[MACE-MPA-0 (machine-learned potential)] hexagonal nickel(II) telluride: elastic constant C44 = 34.80 GPa, ν_H = 0.331, polycrystalline longitudinal elastic wave velocity v_l = 4.120 km/s, polycrystalline shear wave velocity = 2.069 km/s, Θ_D (elastic) = 260.1 K
[PET-OMAD-S (machine-learned potential)] CaMg₂SbAs [P-3m1], (2+2) SL: elastic constant C44 = 35.20 GPa, ν_H = 0.221, polycrystalline longitudinal elastic wave velocity v_l = 4.761 km/s, polycrystalline shear wave velocity = 2.849 km/s, Θ_D (elastic) = 319.8 K
[MACE-MPA-0 (machine-learned potential)] BeCdSSe [P3m1]: elastic constant C44 = 24.53 GPa, ν_H = 0.325, polycrystalline longitudinal elastic wave velocity v_l = 4.431 km/s, polycrystalline shear wave velocity = 2.255 km/s, Θ_D (elastic) = 270.7 K
[DFT (PBEsol)] Ti₂CuAl [I4/mmm]: elastic constant C44 = 110.5 GPa, intraband plasma frequency ω_p (isotropic average) = 5.070 eV, free-carrier plasma energy in the ab plane = 5.471 eV, ħω_p,c = 4.152 eV, (ρλ)_avg over directions = 7.147 10⁻¹⁶ Ω m², ab-plane ρ × λ = 6.092 10⁻¹⁶ Ω m²
[DFT (PBEsol)] Li₂AuGa [F-43m]: elastic constant C44 = 59.59 GPa, ν_H = 0.302
[PET-MAD-S 1.6 (machine-learned potential)] TaW₂N₃ [P-6m2]: elastic constant C44 = 82.59 GPa, ν_H = 0.321, polycrystalline longitudinal elastic wave velocity v_l = 5.449 km/s, polycrystalline shear wave velocity = 2.795 km/s, Θ_D (elastic) = 427.8 K
[PET-OMAD-S (machine-learned potential)] ThCr2Si2-type ScCo₂Si₂: elastic constant C44 = 98.54 GPa, ν_H = 0.256, polycrystalline longitudinal elastic wave velocity v_l = 7.242 km/s, polycrystalline shear wave velocity = 4.147 km/s, Θ_D (elastic) = 579.9 K
[PET-OMat-S+D3(BJ) (machine-learned potential)] ScYN₂ [R3m]: elastic constant C44 = 29.39 GPa, ν_H = 0.369, polycrystalline longitudinal elastic wave velocity v_l = 6.496 km/s, polycrystalline shear wave velocity = 2.961 km/s, Θ_D (elastic) = 393.3 K
[DFT (PBEsol)] B2 W₀.₅Mo₀.₅: elastic constant C44 = 130.1 GPa, ν_H = 0.296, polycrystalline longitudinal elastic wave velocity v_l = 5.764 km/s, polycrystalline shear wave velocity = 3.105 km/s, Θ_D (elastic) = 413.7 K
[DFT (PBEsol)] B2 RhAl [Pm-3m], at 3 GPa: elastic constant C44 = 126.5 GPa, ν_H = 0.298, polycrystalline longitudinal elastic wave velocity v_l = 6.645 km/s, polycrystalline shear wave velocity = 3.562 km/s, Θ_D (elastic) = 504.3 K
[SevenNet-l3i5 (machine-learned potential)] Ir₂RhPt [I4/mmm]: elastic constant C44 = 127.7 GPa, ν_H = 0.353, polycrystalline longitudinal elastic wave velocity v_l = 4.729 km/s, polycrystalline shear wave velocity = 2.254 km/s, Θ_D (elastic) = 307.7 K
[MACE-MPA-0 (machine-learned potential)] hexagonal nickel selenide [P6₃/mmc]: elastic constant C44 = 21.04 GPa, ν_H = 0.408, polycrystalline longitudinal elastic wave velocity v_l = 4.402 km/s, polycrystalline shear wave velocity = 1.735 km/s, Θ_D (elastic) = 234.3 K
[DFT (PBEsol)] rock-salt MgS [Fm-3m], at 5 GPa: elastic constant C44 = 57.56 GPa, ν_H = 0.234, polycrystalline longitudinal elastic wave velocity v_l = 8.044 km/s, polycrystalline shear wave velocity = 4.742 km/s, Θ_D (elastic) = 615.7 K
[DFT (PBEsol)] B2 ScCu [Pm-3m]: elastic constant C44 = 52.74 GPa, ν_H = 0.304, polycrystalline longitudinal elastic wave velocity v_l = 5.362 km/s, polycrystalline shear wave velocity = 2.844 km/s, Θ_D (elastic) = 371.2 K
[PET-MAD-S 1.6 (machine-learned potential)] NbWC [P4/nmm]: elastic constant C44 = 114.1 GPa, ν_H = 0.293, polycrystalline longitudinal elastic wave velocity v_l = 6.084 km/s, polycrystalline shear wave velocity = 3.293 km/s, Θ_D (elastic) = 464.5 K
[AM05] face-centered cubic platinum: elastic constant C44 = 80.80 GPa, intraband plasma frequency ω_p (isotropic average) = 8.983 eV, (ρλ)_avg over directions = 3.416 10⁻¹⁶ Ω m², ν_H = 0.391, polycrystalline longitudinal elastic wave velocity v_l = 4.216 km/s, polycrystalline shear wave velocity = 1.782 km/s; vs expt.: C44 76.5 GPa (fcc), plasma energy 6.6 eV (300 K, infrared Drude fit), Poisson's ratio 0.397, longitudinal speed of sound 3900 m/s (298 K), transverse speed of sound 1730 m/s (293 K)
[DFT (PBEsol)] MgHg₂Te₃ [I-4m2]: elastic constant C44 = 17.48 GPa, ν_H = 0.353, polycrystalline longitudinal elastic wave velocity v_l = 2.947 km/s, polycrystalline shear wave velocity = 1.403 km/s, Θ_D (elastic) = 144.8 K
[DFT (PBE)] face-centered cubic lithium metal: elastic constant C44 = 11.34 GPa, ν_H = 0.321; vs expt.: Li (bcc, Im-3m): Poisson's ratio 0.36 (298 K)
[DFT (PBEsol)] L21 TiCu₂In: elastic constant C44 = 91.35 GPa, ν_H = 0.330, polycrystalline longitudinal elastic wave velocity v_l = 4.995 km/s, polycrystalline shear wave velocity = 2.519 km/s, Θ_D (elastic) = 343.6 K
[PET-MAD-S 1.6 (machine-learned potential)] YScAl₂N₄ [R-3m]: elastic constant C44 = 131.3 GPa, ν_H = 0.228, polycrystalline longitudinal elastic wave velocity v_l = 8.918 km/s, polycrystalline shear wave velocity = 5.296 km/s, Θ_D (elastic) = 795.8 K
[RPBE] B2 RuAl [Pm-3m]: elastic constant C44 = 123.7 GPa, ν_H = 0.270, polycrystalline longitudinal elastic wave velocity v_l = 6.573 km/s, polycrystalline shear wave velocity = 3.690 km/s, Θ_D (elastic) = 509.8 K; vs expt.: Poisson's ratio 0.28 (polycrystal, experimental column of Table 8)
[DFT (PBEsol)] rock-salt sodium chloride [Fm-3m]: elastic constant C44 = 12.12 GPa, ν_H = 0.254, polycrystalline longitudinal elastic wave velocity v_l = 4.627 km/s, polycrystalline shear wave velocity = 2.656 km/s, Θ_D (elastic) = 314.0 K; vs expt.: C44 12.8 GPa (halite, single crystal, 298 K), Poisson's ratio 0.249 (NaCl type, polycrystal, Voigt average from single-crystal elastic constants), longitudinal speed of sound 4.6 km/s (halite), transverse speed of sound 2.5 km/s (halite), Debye temperature 281 K (298 K, calorimetric, room temperature fit)
[PET-OMAD-S (machine-learned potential)] Ta₂NbRu₃ [P4/mmm]: elastic constant C44 = 67.83 GPa, ν_H = 0.366, polycrystalline longitudinal elastic wave velocity v_l = 4.824 km/s, polycrystalline shear wave velocity = 2.217 km/s, Θ_D (elastic) = 297.8 K
[DFT-LDA] rock-salt lanthanum monotelluride [Fm-3m]: elastic constant C44 = 7.72 GPa, ν_H = 0.337